DFT results

| Crystal | Symmetry | Case | Theory | Remark | Result | observed |
|---|---|---|---|---|---|---|
| PtNbSi2 | No. 129 | - | hybrid DFT (HSE06) | - | calculated band gap 0.00 eV | - |
| TaW3Mo4 | Pmmm | -1.5% biaxial strain in the (100) plane | DFT (PBEsol) | - | lowest optical phonon at the zone centre (negative if imaginary) 101.5 cm⁻¹ | - |
| AlLa2Si | No. 26 | - | DFT (r2SCAN) | - | lattice constant a 4.162 Å; lattice constant b 6.147 Å; lattice constant c 8.627 Å; density 5.009 g/cm³; mean distance to the nearest neighbour 2.906 Å | - |
| rubidium hexachlorotitanate (Rb2TiCl6) | No. 164 | - | DFT-LDA | - | volume 24.2 Å³/atom | Rb2TiCl6 (Fm-3m): volume = 27.13 Å³/atom (diffraction) |
| Mg2Zn4Se3S2Te | P1 | - | DFT (PBEsol) | - | electron effective mass 0.14 m_e | - |
| magnesium germanium nitride (MgGeN2) | No. 166 | -1.5% equibiaxial strain in (10-10) | PET-OMAD-S (machine-learned potential) | - | volume 9.2 Å³/atom | - |
| TiZr3P2Se4 | No. 6 | - | r2SCAN+D3(BJ) | - | density 5.413 g/cm³; mean distance to the nearest neighbour 2.597 Å; lattice constant a 6.376 Å; lattice constant b 3.683 Å; lattice constant c 9.382 Å; β of the conventional cell 103.1 ° | - |
| Nb2Hf2TiTaSi4 | No. 10 | - | DFT (PBEsol) | - | longitudinal speed of sound in a polycrystal 6.156 km/s; transverse speed of sound in a polycrystal 3.665 km/s; elastic Debye temperature 479.0 K | - |
| ZnFeLa2O6 | No. 148 | at 5 gigapascals | DFT (PBEsol) | without LO-TO splitting | highest zone-center phonon 713 cm-1 | - |
| Ca3PbTe2Br4 | Pm | - | rVV10 | - | formation energy -1.76 eV/atom | - |
| AlInB2N4 | No. 121 | - | DFT (r2SCAN) | - | lowest optical phonon at the zone centre (negative if imaginary) 251.4 cm⁻¹; mean electronic relative permittivity 5.428; long-wavelength refractive index (mean over directions) 2.330; birefringence (extraordinary less ordinary index) 0.064 | - |
| TlLi2AsI6 | No. 148 | +2% [0001] uniaxial strain, lateral dimensions fixed | DFT (PBEsol) | - | calculated band gap 1.91 eV | - |
| wurtzite germanium carbide | No. 186 | - | hybrid DFT (HSE06) | - | calculated smallest direct gap 3.987 eV | - |
| ZnFe2Ti3 | No. 123 | - | HSEsol | - | volume 13.1 Å³/atom | - |
| aluminum nitride (AlN) | No. 225 | -3% equibiaxial strain in (110) | DFT (r2SCAN) | - | volume 7.8 Å³/atom | unstrained AlN (P63mc): volume = 10.43 Å³/atom (diffraction) |
| SnPd2SrP | No. 107 | - | r2SCAN-L | - | density of states within about 0.2 eV of the Fermi level 0.445 states/eV per atom | - |